Computed values

tetragonal BiSc2InN4 (No. 123) was studied in PBE, where its heat of formation equals -0.51 eV atom⁻¹.
Within revPBE+D3(BJ), hexagonal silicon carbide (No. 187) (remark: doubtful: it includes the strain energy of another functional's geometry) is found to have a heat of formation of 0.88 eV atom⁻¹. Experiment gives SiC (F-43m) a formation enthalpy of -73.1 kJ/mol (give or take 0.033, at 298 K).
hexagonal NbWCo6 (No. 187) (spins ferromagnetic) was studied in r2SCAN (remark: doubtful: it includes the strain energy of another functional's geometry), where its heat of formation equals 0.03 eV atom⁻¹.
Within PBEsol, AlSr2VO6 (P4/mmm) is found to have a heat of formation of -3.06 eV atom⁻¹.
Within WC, rhombohedral PdCoOSe (No. 160) (remark: doubtful: it includes the strain energy of another functional's geometry) is found to have a heat of formation of -0.35 eV atom⁻¹.
monoclinic ZrNbNi2Ge2 (No. 6) was studied in PBE, where its heat of formation equals -0.59 eV atom⁻¹.
tetragonal ordered Zr0.5Hf0.5N (No. 123) was studied in PET-OMat-S (machine-learned potential), where its heat of formation equals -1.81 eV atom⁻¹.
Pb7Se6Te (C2/m) was studied in PBEsol, where its heat of formation equals -0.51 eV atom⁻¹.
Within PBEsol, hexagonal Mg2Co (No. 180) is found to have a heat of formation of 0.07 eV atom⁻¹.
Within PBEsol+SOC, tetragonal ordered Ge0.8Si0.2 (No. 119) (remark: doubtful: it includes the strain energy of another functional's geometry) is found to have a heat of formation of 0.01 eV atom⁻¹.
Within PBE+D3(BJ), trigonal TaAsF (No. 156) is found to have a heat of formation of -1.01 eV atom⁻¹.
tetragonal AgAuMn2As2 (No. 115) was studied in PBEsol, where its heat of formation equals 0.13 eV atom⁻¹.
InAgO (Cmme) was studied in PBEsol, where its heat of formation equals -0.32 eV atom⁻¹.
Within LDA, InScAl2O6 (Imm2) (remark: doubtful: it includes the strain energy of another functional's geometry) is found to have a heat of formation of -3.07 eV atom⁻¹.
Within PBEsol, SrCaSn2O6 (Fm-3m) is found to have a heat of formation of -2.21 eV atom⁻¹.
trigonal ScAl2BP4 (No. 156) was studied in PBE, where its heat of formation equals -0.39 eV atom⁻¹.